Q: What does DFT (LDA) give for K₂Hg₂BiSb (P6̄m2) (pressurized to 1 GPa)?
A: The calculated band gap is 0.00 eV.

Q: What does DFT (r2SCAN) give for Ga₂ScInO₆ (R3) (ε_biax = -3% in the (0001) plane)?
A: The volume is 10.5 Å³/atom.

Task: estimate the r2SCAN+rVV10 result for TaPtSe4 (P2/m).
Answer: density of states within about 0.2 eV of the Fermi level 0.538 states/eV per atom

Q: What does DFT (LDA) give for Co₂ZrSnH₆ (Amm2) (opposite spins on successive (100) layers) (remark: doubtful)?
A: The largest spin moment on one atom is 0.000 μB.

Q: What does rigid-ion Morse (force field) give for Ba2TiSnO6 (P4/mmm) (-1% biaxial strain in the (100) plane)?
A: The volume is 13.2 Å³/atom.

Q: What does PET-MAD-S 1.6 (machine-learned potential) give for beta-LiPb (Pm-3m) (-3.6% uniaxial strain along [110])?
A: The volume is 22.1 Å³/atom.
When unstrained LiPb (Pm-3m) is measured, the volume is 21.84 Å³/atom (diffraction).

Task: estimate the HSE06@PBE result for Ag₂O₃ (Fdd2) (+2.4% [001] uniaxial strain, lateral dimensions fixed).
Answer: calculated band gap 1.67 eV

Task: estimate the DFT (PBEsol) result for RuNiSi (F4̄3m) (using the CoNiSi cell parameters).
Answer: mean distance to the nearest neighbour 2.291 Å and mean distance from the Ru site to its 4 nearest neighbours 2.291 Å